Computed values

Within DFT (PBEsol), monoclinic ordered MnSe0.5Te0.5 (space group Cm) ((010)-plane biaxial strain: +2%, cell clamped out of plane) is found to have a maximum local spin moment of 4.084 μ_B, an E(ε) − E(0) of 5.198 meV atom⁻¹ and a mean in-plane normal stress in the tension-positive convention of 1.694 GPa.
orthorhombic FeMg3O8Si2 (space group Pmc21) (+2.25% uniaxial strain parallel to [010]) was studied in revPBE, where its maximum local spin moment equals 3.638 μ_B.
Within r2SCAN meta-GGA, rhombohedral Ca3CoO6Sc (space group R-3c) is found to have a maximum local spin moment of 0.000 μ_B.
Within r²SCAN+rVV10, rutile iron difluoride (space group P42/mnm) is found to have a maximum local spin moment of 3.391 μ_B. When it is measured, the ordered moment is 4.05 μB (rutile, powder, for Fe, neutron diffraction).
Within PBE+U, orthorhombic KMnNaO3 (space group Cmcm) is found to have a maximum local spin moment of 2.970 μ_B.
rhombohedral Ca3MnO6Zn (space group R-3c) was studied in r2SCAN meta-GGA, where its maximum local spin moment equals 2.830 μ_B. In the lab, it shows an ordered moment of 2.36 μB (for Mn, at 5 K, by neutron diffraction, on a powder).
rhombohedral Fe3Li3O8Pd (space group R-3m) was studied in revTPSS, where its maximum local spin moment equals 4.027 μ_B.
Within DFT (PBE), Co4Mn3Ge6 (space group Cmm2) is found to have a maximum local spin moment of 3.620 μ_B.